Ta2OTe4Br10 (P-1): theory against experiment

Volume: experiment: 31.20 Å³/atom (diffraction) | calculated: r2SCAN+D4 31.96 Å³/atom; r2SCAN+rVV10 31.07 Å³/atom